Computed values

| crystal | space group | system | lab value | functional | remark | result |
|---|---|---|---|---|---|---|
| rammelsbergite (NiAs$_2$) | Pnnm | (001) surface plane, d$_{slab}$ = 5.4 Å | - | DFT-r2SCAN | - | mean distance to the nearest neighbour 2.270 Å; distance between the film's outermost nuclei 3.495 Å; shortest distance between two atoms 2.249 Å |
| InGaSeTe | Cm | sheet, number of layers: 2 | - | DFT (LDA) | - | ionization potential 5.4 eV |
| Hf$_3$Ni$_2$Si$_3$ | Cmcm | - | volume = 15.35 Å³/atom (diffraction) | r2SCAN+rVV10 | - | volume 15 Å³ per atom |
| PrHg$_2$Cd | Fm$\bar{3}$m | - | - | DFT-PBEsol | not the ground state | density of states within about 0.4 eV of the Fermi level 1.859 states/eV per atom; spin polarisation near the Fermi level 77.94 %; largest spin moment on one atom 2.036 μB |
| (110) NaCl-type LuN surface | - | d$_{slab}$ = 10.1 Å | bulk LuN (rock-salt, Fm-3m): band gap = 1.6 eV | DFT-PBE | doubtful | calculated band gap 0.6 eV |
| ScAlN2 | P4/mmm | (110) surface, 8.6 Å film | - | DFT-PBEsol | - | mean distance to the nearest neighbour 2.067 Å; distance between the film's outermost nuclei 6.551 Å; shortest distance between two atoms 1.974 Å |
| GeSiCSn | R3m | - | - | DFT-PBE | - | density of states within about 0.4 eV of the Fermi level 0.058 states/eV per atom |
| Ba$_2$SrZr$_3$O$_9$ | P4/mmm | substitutional La impurity at the Ba site, 1 in every 4 substituted | - | DFT-PBE | - | lattice constant a 4.205 Å; lattice constant c 12.64 Å; mean distance from the doped site to its 12 nearest neighbours 2.931 Å; change in volume per atom -0.062 % |
| (11$\bar{2}$0) FeNi surface | P$\bar{6}$m2 | d$_{slab}$ = 6.3 Å | - | DFT-PBE | - | surface energy 2.2 J/m² |
| (11$\bar{2}$0) Ge$_3$C surface | P3m1 | d$_{slab}$ = 3.6 Å | - | revPBE+D3(BJ) | - | density of states within about 0.2 eV of the Fermi level 0.434 states/eV per atom |
| matlockite-type BaFI | P4/nmm | (100) surface, 11.5 Å film | - | DFT-PBEsol | - | ionization potential 5.2 eV |
| Bi2O2Te | I4/mmm | - | - | SevenNet-l3i5 (machine-learned potential) | - | volume 21 Å³ per atom |
| (001) NiSn surface | Pnma | d$_{slab}$ = 8.7 Å | - | DFT-PBEsol | - | mean distance to the nearest neighbour 2.520 Å; distance between the film's outermost nuclei 7.001 Å; shortest distance between two atoms 2.505 Å |
| theta-TaN | P-6m2 | - | volume = 10.78 Å³/atom (diffraction) | DFT-PBE | - | volume 11 Å³ per atom |
| RuCo3Ni2 | Pmmm | - | - | PET-OMat-S (machine-learned potential) | - | volume 11 Å³ per atom |
| Zr$_3$NbB$_8$ | P6/mmm | - | - | DFT-PBE | - | elastic constant C33 415.9 GPa; elastic constant C44 247.4 GPa; highest zone-centre vibration of the computed cell 775.2 cm⁻¹; energy of mixing from ZrB2 and NbB2 in the P6/mmm structure -0.358 meV/atom; Poisson's ratio (Hill average) 0.158; longitudinal speed of sound in a polycrystal 9.332 km/s |